Simulation summary

At the HSE12 level, Bi substituting for As in Cu3AsTe4 in I-42m (1 in 4) shows a DOS within ~0.4 eV of EF of 0.115 states/eV per atom.

According to MACE-MPA-0 (machine-learned potential), Na substituting for Sr (Na_Sr) in AuSrSbSe3 in P2_1/m (1 in every 4 substituted) has a substitution energy of 2.1 eV.

At the DFT (LDA) level, Bi2SnHg in Fm-3m (remark: doubtful) shows a DOS within ~0.2 eV of EF of 0.651 states/eV per atom and an average vF of 8.196 10⁵ m/s.

According to DFT (r2SCAN), the In3Zr (1 0 0) surface in I4/mmm (10.6 Å slab) has a mean nearest-neighbor separation of 3.024 Å, a slab thickness between the outermost nuclei of 8.767 Å and a shortest interatomic distance d_min of 2.960 Å.

According to DFT (PBEsol), Bi substituting for Sn (site 1 of 5) in Sn5Ge11 in Cm (1 in 15) (remark: doubtful) has a DOS within ~0.4 eV of EF of 0.178 states/eV per atom.

According to SOGGA, a neutral Co-on-Ti antisite defect (Co_Ti) (11-fold site) in CoTi6S2 in P31m (supercell size: 27 atoms, reference: pure elements) (remark: doubtful: it includes the strain energy of another functional's geometry) has an energy of formation of 1.6 eV.

According to DFT (r2SCAN), Pb substituting for Bi (Pb_Bi) in a sheet of SiBiTe3 (1 in every 6 substituted) (remark: doubtful) has a total spin magnetic moment of the cell of 0.500 Bohr magnetons and a maximum spin magnetic moment on a single atom of 0.032 Bohr magnetons.

At the DFT (r2SCAN) level, the (11-20) surface of CoPt2Cu2 in R3m (6.7 Å film) shows a magnetic moment of 0.5 μB/atom.

At the DFT (PBEsol) level, the Ni2YB2C (1 0 0) surface in I4/mmm (3.5 Å slab) shows a theoretical E_gap of 0.0 eV. Measurements on bulk Ni2YB2C (I4/mmm) find a band gap of 0 eV (a metal, no gap).

According to DFT (LDA), the AlTi3 (1 0 0) surface in I4/mmm (3.9 Å slab) has a WF of 3.9 eV.

According to DFT (LDA), the Ru2SrGe2 (0 0 1) surface in Fddd (9.7 Å slab) has a theoretical E_gap of 0.0 eV.

At the DFT (r2SCAN) level, Ga6Ni6Hf in C2/m shows a DOS within ~0.4 eV of EF of 0.562 states/eV per atom.

At the DFT (PBEsol) level, Zn2CoSc3 in P4/mmm shows a theoretical E_gap of 0.0 eV.

According to MACE-MPA-0 (machine-learned potential), a neutral Hf vacancy (V_Hf) (site 3 of 3) in TiHf5C2N4 in P-3m1 (supercell size: 36 atoms, reference: pure elements) has an energy of formation of 1.8 eV.

At the DFT (PBEsol) level, Ca3LaPt8 in P3m1 shows a DOS within ~0.4 eV of EF of 0.595 states/eV per atom.

At the DFT (r2SCAN) level, GeO2 in Cc shows a theoretical E_gap of 4.2 eV. As measured, GeO2 (rutile, P42/mnm) has a band gap of 4.6 eV (single crystal, spectroscopic ellipsometry).

At the DFT (PBEsol) level, the BiRhCa (1 0 0) surface in Pnma (14.6 Å slab) shows a γ_surf of 0.8 J/m².

According to rev-vdW-DF2, Sn4PbSTe4 in I4/mmm has an atomic volume of 33 Å3/atom.

According to hybrid DFT (HSE06), Ni2Hf3Si4 in C2/m has a DOS within ~0.2 eV of EF of 0.238 states/eV per atom.

At the r2SCAN+D3(BJ) level, PtSn2S6 in C2/m shows an atomic volume of 22 Å3/atom.

At the DFT (PBEsol) level, a neutral Co vacancy (V_Co) (site 2 of 7) in Co7PdSi2Ge2 in Pm (supercell size: 24 atoms, reference: pure elements) shows an energy of formation of 0.9 eV.

According to DFT (r2SCAN), the SnCo2Ti (1 1 0) surface in P4/mmm (6.5 Å slab) (remark: doubtful: it includes the strain energy of another functional's geometry) has a γ_surf of 1.3 J/m².

At the r2SCAN+D3(BJ)-ATM level, Sc substituting for Ta (Sc_Ta) (6-fold site) in Ta3C2 in R-3m (1 in every 21 substituted) shows a substitution energy of -0.9 eV.

At the ωB97X level, ZnMgGe4O10 in C2 (remark: doubtful: it includes the strain energy of another functional's geometry) shows an enthalpy of mixing ΔH_mix from the C2/c end members MgGe2O5 and ZnGe2O5 of 0.270 meV per atom.

At the DFT (r2SCAN) level, the CuNi2Hf (1 0 0) surface in I4/mmm (3.8 Å slab) (remark: doubtful) shows a DOS within ~0.2 eV of EF of 0.916 states/eV per atom.

At the DFT (PBEsol) level, AuSrP in Immm shows an atomic volume of 22 Å3/atom.

According to r2SCAN+D3(BJ)-ATM, Au substituting for Pd (Au_Pd) in PdRb2H4 in P4_2/mnm (1 in every 8 substituted) has a total spin magnetic moment of the cell of 1 Bohr magnetons and a maximum spin magnetic moment on a single atom of 0.029 Bohr magnetons.

According to DFT (PBEsol), Ir4Ta2ScYSb4 in Pm has a heat of formation of -0.8 eV atom⁻¹.

According to DFT (PBEsol), Ni substituting for Al in Ti3AlC2 in P63/mmc (1 in 8) has a DOS within ~0.4 eV of EF of 0.395 states/eV per atom.

At the DFT (PBEsol) level, the AgNiMg2 (1 1 0) surface in Fm-3m (4.5 Å slab) shows a γ_surf of 1.0 J/m².

At the DFT (r2SCAN) level, a neutral Se vacancy (V_Se) in Tl2SeBr6 in I4/m (supercell size: 36 atoms, reference: pure elements) shows an energy of formation of 2.5 eV.

At the DFT (PBEsol) level, Ni7Fe2 in P-31m (remark: without LO-TO splitting) shows a highest optical phonon frequency at Γ of 293 1/cm.